First-principles data

Formula  Symmetry  System  Functional  Remark  Result  experiment
In6GaN7  R-3  neutral In vacancy, 28-atom cell  r2SCAN  -  calculated widest gap near the Fermi level 0.863 eV; calculated gap between filled and empty levels 0.000 eV  -
orthorhombic Zn2MgO3  C2221  -  PBEsol  -  calculated widest gap near the Fermi level 1.455 eV; calculated gap between filled and empty levels 1.455 eV  Zn2MgO3 (alloy, P63mc): band gap = 3.99 eV (film, optical transmission)
monoclinic YSbS3  P21/m  lead incorporated on the antimony sublattice (PbSb), substituted fraction x = 1/6  LDA  -  calculated widest gap near the Fermi level 0.805 eV; calculated gap between filled and empty levels 0.000 eV  -
rhombohedral AlScN2  R3m  neutral scandium vacancy defect (VSc) (site 1 of 2), 32-atom host supercell  GW (G0W0 from HSE06)  doubtful  calculated widest gap near the Fermi level 1.454 eV  -